First-principles data

Hf3CN2 (space group C2/m), 50% unlike-species pairs, C2/m ordering / DFT (PBEsol) / volume: 11.7 Å³ per atom
LiScAs2O7 (space group C2) / DFT (r2SCAN) / mean electron mass: 0.59 electron masses
ScInAlN3 (space group Imm2) / DFT (PBE) (remark: doubtful) / mean electron mass: 0.22 electron masses
BaFe2P2O8 (space group P-1), +2.4% uniaxial strain along [010] / HSEsol / calculated band gap: 2.73 eV [measured: unstrained BaFe2P2O8 (R-3): optical gap = 1.5 eV (optical spectroscopy)]
TaSi5C5Sn (space group P3), [11-20] axis strained uniaxially by +3% / DFT (r2SCAN) / density of states within about 0.4 eV of the Fermi level: 0.219 states/eV per atom
In2Al3As5 (space group C2) / DFT (PBE) / energy of formation: -0.39 eV per atom
YTaO4 (space group Cmmm) / DFT (PBEsol) / transverse speed of sound in a polycrystal: 3.374 km/s / elastic Debye temperature: 476.2 K
FeCoPtNi (space group Pmmm), +2% uniaxial strain along [010], other dimensions held / DFT (LDA) (remark: doubtful) / mean Fermi velocity: 3.371 10⁵ m/s
WMoTe4 (space group P-6m2) / optB88-vdW / bulk modulus: 37 GPa
TaMo2ReS8 (space group P2/m) / rev-vdW-DF2 / density of states within about 0.4 eV of the Fermi level: 0.554 states/eV per atom
RhCu3 (space group Cmme), external pressure of 4 GPa / DFT (PBEsol) / volume: 12.1 Å³ per atom
MgSiN2 (space group R3m), +3% biaxial strain in the (0001) plane, other dimensions held / AM05 / calculated band gap: 1.13 eV [measured: unstrained MgSiN2 (wurtzite-type superstructure, orthorhombic, Pna21): band gap = 5.6 eV (powder, X-ray absorption and emission spectroscopy)]
Sn2GeSiO8 (space group Cmmm) / DFT (PBE) / mean electron mass: 0.22 electron masses
WSSe (space group P-3m1), [11-20] axis strained uniaxially by -1% / GFN1-xTB (tight binding) (remark: doubtful) / mean electron mass: 0.67 electron masses
MgH2TeO5 (space group C2/c) / PW91 / hole mass (harmonic mean over directions): 2.783 m_e
AgCuNiSn (space group Pmn21) / rev-vdW-DF2 / energy of formation: -0.01 eV per atom
Ga5AlP5Sb (space group P3m1) / DFT (r2SCAN) / volume: 21.6 Å³ per atom
NbSSe (space group P3m1) / DFT (PBE) (remark: doubtful: it includes the strain energy of another functional's geometry) / energy of formation: -0.95 eV per atom
Ge3Si (space group C2/m), biaxially strained by -0.8% in the (100) plane / Tersoff (force field) / volume: 21.7 Å³ per atom
MgSnN2 (space group R3m), external pressure of 7.5 GPa / WC / volume: 13.4 Å³ per atom
rock-salt NiO / PET-OMat-S (machine-learned potential) (remark: not the ground state; without LO-TO splitting) / top optical phonon: 328 cm⁻¹ [measured: highest zone-centre phonon = 399 cm⁻¹ (at room temperature, by infrared reflectivity, on a single crystal)]
TiSi2O6 (space group C222), (100) biaxial strain, ε_∥ = +2.4%, ε_⊥ = 0 / DFT (PBE) / calculated smallest direct gap: 3.971 eV
RbVCrO6 (space group Imma), external pressure of 2 GPa / DFT (PBE) / calculated band gap: 0.75 eV
LiAg2Cd (space group Fm-3m) / DFT (r2SCAN) / density of states within about 0.2 eV of the Fermi level: 0.286 states/eV per atom / mean Fermi velocity: 12.44 10⁵ m/s
OsSb2 (space group Pnnm), [100] axis strained uniaxially by -2% / DFT (r2SCAN) (remark: without LO-TO splitting) / top optical phonon: 237 cm⁻¹
KFeSSe (space group Cc), +3.6% biaxial strain in the (001) plane / DFT (PBEsol) (remark: not the ground state) / net moment: 0.67 μB per atom
ZrNbN2 (space group P4/mmm) / PET-OMat-S (machine-learned potential) / volume: 11.6 Å³ per atom
Cu / DFT (PBEsol) / volume: 11.3 Å³ per atom [measured: volume = 11.58 Å³/atom (diffraction)]
TiRu2Al (space group P4/mmm), [001] axis strained uniaxially by +1% / DFT (PBE) / volume: 14.3 Å³ per atom
alpha-NaAlO2 (space group R-3m), [1-100] axis strained uniaxially by +0.5% / DFT (PBE) / lowest optical phonon at the zone centre (negative if imaginary): 188.5 cm⁻¹ / mean electronic relative permittivity: 2.976 / long-wavelength refractive index (mean over directions): 1.725 [measured: unstrained NaAlO2 (Pna21): refractive index = 1.566 (at 589 nm)]
Bi2Se3, atomically thin sheet, +3% in-plane biaxial strain / DFT (LDA) (remark: without LO-TO splitting) / top optical phonon: 172 cm⁻¹
cubic perovskite RbCdF3 / DFT (LDA) / lowest optical phonon at the zone centre (negative if imaginary): 54.77 cm⁻¹ / mean electronic relative permittivity: 2.534